{"compound": "hexagonal C6MoNb5", "space_group": "P-62m, no. 189", "method": "GGA-PBEsol", "volume [Å³/atom]": 11}
{"compound": "LiAlSe2", "space_group": "Pna21", "method": "GGA-PBEsol", "volume [Å³/atom]": 23}
{"compound": "YScRhPt", "space_group": "P4mm", "method": "r²SCAN+SOC", "volume [Å³/atom]": 19}
{"compound": "orthorhombic Br2IZr", "space_group": "Cmcm, no. 63", "method": "rev-vdW-DF2", "volume [Å³/atom]": 33}
{"compound": "monoclinic Ge4VW", "space_group": "C2/m, no. 12", "method": "GGA-PBEsol", "volume [Å³/atom]": 15}
{"compound": "hexagonal In3ScZr3", "space_group": "P63/m, no. 176", "method": "GGA-PBEsol", "volume [Å³/atom]": 22}
{"compound": "hexagonal La2LuO6Sc", "space_group": "P-6m2, no. 187", "method": "HSE", "volume [Å³/atom]": 16}
{"compound": "orthorhombic Br5Fr4Rb", "space_group": "Immm, no. 71", "method": "r²SCAN", "volume [Å³/atom]": 50}
{"compound": "tetragonal AgF4Sr", "space_group": "I4/mcm, no. 140", "method": "SevenNet-l3i5 (machine-learned potential)", "volume [Å³/atom]": 16}
{"compound": "cubic AuSbSr2", "space_group": "Fm-3m, no. 225", "method": "PET-OMat-S (machine-learned potential)", "volume [Å³/atom]": 31}
{"compound": "monoclinic ordered ZnTe0.6Se0.4", "space_group": "C2, no. 5", "method": "GGA-PBEsol", "volume [Å³/atom]": 26}
{"compound": "monoclinic O8ScTa2Y", "space_group": "C2, no. 5", "method": "MACE-MPA-0 (machine-learned potential)", "volume [Å³/atom]": 12}
{"compound": "monoclinic Cd4SSe2Te2Zn", "space_group": "C2, no. 5", "method": "Stillinger-Weber (force field)", "volume [Å³/atom]": 28}
{"compound": "monoclinic Ba3Bi4Sc2", "space_group": "C2/m, no. 12", "method": "GGA-PBEsol", "volume [Å³/atom]": 37}
{"compound": "Fe5Al2", "space_group": "R-3m", "method": "PET-OMat-S (machine-learned potential)", "volume [Å³/atom]": 12}
{"compound": "triclinic Al2MgPd2", "space_group": "P-1, no. 2", "method": "SOGGA", "volume [Å³/atom]": 16}
{"compound": "orthorhombic Al3As5B2", "space_group": "Imm2, no. 44", "method": "GAM", "volume [Å³/atom]": 19}
{"compound": "Ta2VCr", "space_group": "P4/mmm", "method": "GGA-PBEsol", "volume [Å³/atom]": 15}
{"compound": "tetragonal Al4LaSc5", "space_group": "P4/mmm, no. 123", "method": "GGA-PBEsol", "volume [Å³/atom]": 21}
{"compound": "orthorhombic Cr2MnO8W", "space_group": "Cmmm, no. 65", "method": "SevenNet-l3i5 (machine-learned potential)", "volume [Å³/atom]": 11}
{"compound": "ZrTi2In5", "space_group": "I4/mmm", "method": "r²SCAN", "volume [Å³/atom]": 21}
{"compound": "tetragonal TeZr", "space_group": "P4/nmm, no. 129", "method": "PET-MAD-S 1.6+D3(BJ) (machine-learned potential)", "volume [Å³/atom]": 25, "experimental value": "TeZr (P-6m2): volume = 23.68 Å³/atom (diffraction)"}
{"compound": "Li4AgCu", "space_group": "Amm2", "method": "HISS", "volume [Å³/atom]": 16}
{"compound": "orthorhombic CrRh2", "space_group": "Cmcm, no. 63", "method": "LDA", "volume [Å³/atom]": 12}
{"compound": "monoclinic C4Si2TaW", "space_group": "Cm, no. 8", "method": "GGA-PBEsol", "volume [Å³/atom]": 12}
{"compound": "monoclinic Ga2SSeTe", "space_group": "Cc, no. 9", "method": "LDA", "volume [Å³/atom]": 26}
{"compound": "monoclinic AgCaS3Y", "space_group": "P21/m, no. 11", "method": "r²SCAN", "volume [Å³/atom]": 22}
{"compound": "rhombohedral Co3NiTaZr", "space_group": "R3m, no. 160", "method": "BEEF-vdW", "volume [Å³/atom]": 13}
{"compound": "BeHg4Te5", "space_group": "I-4", "method": "HSE", "volume [Å³/atom]": 32}
{"compound": "Sc6TeSe", "space_group": "Amm2", "method": "TM", "volume [Å³/atom]": 22}
{"compound": "orthorhombic Ga5N6Sc", "space_group": "Pmm2, no. 25", "method": "MACE-MPA-0 (machine-learned potential)", "volume [Å³/atom]": 12}
{"compound": "Sc4Zn3Si", "space_group": "R-3m", "method": "PET-OMat-S (machine-learned potential)", "volume [Å³/atom]": 18}